Al3Ga4P6As (R3m) was studied in MACE-MPA-0 (machine-learned potential), where its elastic constant C44 equals 37.39 GPa, its Poisson's ratio (Hill average) equals 0.287, its Vickers hardness (empirical estimate) equals 6.407 GPa, its longitudinal speed of sound in a polycrystal equals 6.394 km/s, its transverse speed of sound in a polycrystal equals 3.494 km/s and its elastic Debye temperature equals 419.3 K.

Within DFT-HSE06, CaCo2Ga2 (I4/mmm) is found to have a bulk modulus of 82 GPa.

Within DFT-HSE06, strontium hafnate (Cmcm) ([100] axis strained by +2%, remaining dimensions unchanged) is found to have a mean distance to the nearest neighbour of 2.042 Å, a shortest distance from O to its first shell of neighbours of 1.861 Å and a longest distance from O to its first shell of neighbours of 2.079 Å.

In3AlN2P2 (Pmm2) was studied in SCAN (remark: doubtful: it includes the strain energy of another functional's geometry), where its formation energy equals -0.24 eV per atom.

Within DFT-PBEsol, YFe2 (Fd-3m) is found to have a magnetic moment of 0.96 μB per atom. Measurements on YFe2 (Fd-3m) find a saturation moment per atom of 0.967 μB (0 K).

Co2AlPb2 (P-3m1) was studied in DFT-PBEsol, where its formation energy equals 0.13 eV per atom.

Sr2BiI (P4/mmm) was studied in WC, where its formation energy equals -1.45 eV per atom.

Within DFT-PBEsol, W3Ir2Ni (P4/mmm) is found to have a formation energy of -0.16 eV per atom.

ReRu3 (P6_3/mmc) was studied in SevenNet-0 (machine-learned potential), where its bulk modulus equals 326 GPa.

Within DFT-HSE06, CoPtBr6 (C2/m) (FM state) is found to have a largest spin moment on one atom of 2.669 μB.

PtPd2Mg (P4/mmm) was studied in DFT-r2SCAN, where its volume equals 15.2 Å³ per atom.

Within BEEF-vdW, Yb3PbC (Pm-3m) is found to have a formation energy of -0.14 eV per atom.

VRh (P4/mmm) (+1% [100] uniaxial strain) was studied in r2SCAN+SOC, where its calculated band gap equals 0.00 eV.

Within HSE06+D3, C6H8B2O4 (P-1) is found to have a longest distance from B to its first shell of neighbours of 1.559 Å.

TiAu4 (I4/m) (+3% [110] uniaxial strain) was studied in SevenNet-0 (machine-learned potential), where its energy relative to the unstrained cell equals 1.424 meV/atom and its uniaxial stress, positive in tension equals 0.842 GPa.

CdSnBr6 (P-3) was studied in DFT-PBEsol, where its hole mass (harmonic mean over directions) equals 1.576 m_e and its energy relative to the R-3 order equals -4.367 meV/atom.

Within DFT-HSE06, IrGe4 (P3121) (+2% uniaxial strain along [11-20], other dimensions held) is found to have a calculated band gap of 0.00 eV.

TiMo2 (P63/mmc) was studied in DFT-PBEsol, where its density of states within about 0.4 eV of the Fermi level equals 0.776 states/eV per atom, its shear modulus (Hill average) equals 63.50 GPa, its Young's modulus (Hill average) equals 172.9 GPa, its elastic constant C11 equals 319.3 GPa, its elastic constant C12 equals 159.4 GPa and its elastic constant C13 equals 154.3 GPa.

Ca5Ga4Sn (P4/mmm) was studied in DFT-r2SCAN, where its density equals 3.962 g/cm³, its mean distance to the nearest neighbour equals 3.160 Å, its lattice constant a equals 3.664 Å, its lattice constant c equals 18.67 Å and its mean distance from the Ga site to its 14 nearest neighbours equals 3.377 Å.

Within r2SCAN-L, CrB-type zirconium monosilicide (+2.25% [100] uniaxial strain) is found to have a volume of 17.8 Å³ per atom. When unstrained ZrSi (Cmcm) is measured, the volume is 17.49 Å³/atom (diffraction).

Within HSE12s, Ta2CoMo6 (C2/m) is found to have a volume of 15.7 Å³ per atom.

Within DFT (LDA), C10H12P2O4 (P-1) (at 0.5 GPa) is found to have an electron effective mass of 1.58 electron masses.

Within RPA@r2SCAN, 1T-niobium diselenide is found to have an energy relative to the trigonal prismatic (2H) structure of 36.84 meV/atom.

lithium nickel oxide (C2/c) was studied in DFT-r2SCAN, where its largest spin moment on one atom equals 0.848 μB.